According to DFT-PBE, zinc-blende ZnS in F-43m (remark: without LO-TO splitting) has an ω$_{max}$(Γ) of 280 cm^-1. As measured, it has a highest zone-centre phonon of 276.9 cm⁻¹ (inelastic neutron scattering at room temperature).

At the MACE-MPA-0+D3(BJ) (machine-learned potential) level, Y2Ga2AlN5 in R-3m shows a c$_{44}$ of 89.55 GPa, a Voigt-Reuss-Hill Poisson ratio ν$_{VRH}$ of 0.312, a polycrystalline longitudinal elastic wave velocity v$_l$ of 7.068 km s⁻¹, a v$_t$ (polycrystal) of 3.694 km s⁻¹ and an elastic Debye temperature θ$_D$ of 551.8 K.